ZnAgAuHf in Imm2, #44 by optPBE-vdW => average volume per atom 17.9 Å³ per atom
Cu4CaP2 in R-3m, #166, (0001) in-plane biaxial strain of +1% by DFT (r2SCAN) => strain component in the direction normal to (0001) -0.683 %
YFe2Ga2C in P4/mmm by DFT (r2SCAN) => average volume per atom 13.4 Å³ per atom
AlScYN3 in P3m1, #156, +1.6% axial strain in the [1-100] direction by DFT (r2SCAN) => a 3.227 angstrom, cell parameter along the c axis 7.746 angstrom, crystallographic density Dx 4.878 g cm⁻³, mean NN distance 2.210 angstrom, d_min(Al–first shell) 2.133 angstrom, longest Al bond length in the first coordination shell 2.231 angstrom
ordered Cs0.25K0.25Rb0.5MgP in I4mm, #107, (100) in-plane biaxial strain of +1% by DFT (r2SCAN) (remark: without LO-TO splitting) => top zone-centre optical mode 337 1/cm
InSc2Y3N6 in C2/m, #12 by r2SCAN+D3(BJ)-ATM => formation energy from the elements -1.70 eV/atom
Pd3Pt in I4/mmm, #139 by PET-OMAD-S (machine-learned potential) => formation energy from the elements -0.03 eV/atom
YLaAl4 in F-43m by AM05+U => calculated energy gap 0.00 eV
SnGaAuPd2 in P3m1, #156 by DFT (r2SCAN) => density of states within about 0.2 eV of the Fermi energy 0.387 states/eV per atom, Drude plasma energy ħω_p averaged over directions 6.106 eV, ωp (basal plane) 6.719 eV, intraband plasma frequency ωp (E ∥ c) 4.641 eV, directionally averaged resistivity–mean free path product 11.54 10⁻¹⁶ Ω m², basal-plane ρλ 9.798 10⁻¹⁶ Ω m²
KBeSb in P63/mmc by hybrid DFT (HSE06) => average volume per atom 27.7 Å³ per atom
Si in C2/m, #12, -1% axial strain in the [100] direction by DFT-PBEsol (remark: without LO-TO splitting) => top zone-centre optical mode 534 1/cm; vs observed: unstrained Si (Fd-3m): highest zone-centre phonon = 520 cm⁻¹ (Raman scattering)
CrTe2 in Pa-3, #205 by DFT-PBEsol => frequency of the lowest Γ-point optical mode (negative values denote imaginary frequencies) 61.56 1/cm
chalcopyrite CdGeP2, -0.5% axial strain in the [001] direction by optB88-vdW => average volume per atom 23.5 Å³ per atom; vs observed: unstrained CdGeP2 (I-42d): volume = 22.15 Å³/atom (diffraction)
CdCa2Te2S in Immm, #71, lattice fixed to that of Ca2MgTe2S by DD-r2SCANH => calculated direct band gap 2.718 eV
Y2GeO5 in Cmc21, #36, +2% (001) biaxial strain, out-of-plane dimension fixed by DFT-PBEsol => ε(0) 15.2
LaGe5 in Immm, #71, (100) in-plane biaxial strain of +2.25% by hybrid DFT (HSE06) (remark: without LO-TO splitting) => top zone-centre optical mode 209 1/cm
YTi2S in R3m, #160, lattice fixed to that of Ti2InS by DFT (r2SCAN) => density of states within about 0.2 eV of the Fermi energy 0.891 states/eV per atom, mean Fermi velocity ⟨vF⟩ 2.354 10⁵ m/s
Sr2SCl2 in R-3m, #166 by PET-OMAD-S+D3(BJ) (machine-learned potential) => average volume per atom 27.5 Å³ per atom
In4BAs3Sb2 in Cm, #8 by DFT (r2SCAN) => crystallographic density Dx 5.692 g cm⁻³, mean NN distance 2.471 angstrom, a 14.13 angstrom, lattice constant b 4.231 angstrom, cell parameter along the c axis 10.43 angstrom, angle between the a and c axes of the conventional cell 118.6 degrees
CaB2Te4 in Cccm, #66 by DFT-PBEsol => B0 35 GPa
AlYSc3N5 in I4mm, #107 by hybrid DFT (HSE06) => formation energy from the elements -1.75 eV/atom
ordered Cd0.5Hg0.25Mg0.25S in Pmm2, #25 by DFT (r2SCAN) => formation energy from the elements -0.88 eV/atom
MgCdZnSe3 in P1 by DD-r2SCANH => calculated direct band gap 3.078 eV
SbO2At in Cmcm by optB88-vdW (remark: doubtful: it relaxed to a cell whose proportions differ from the given one's by over 8%) => average volume per atom 23.8 Å³ per atom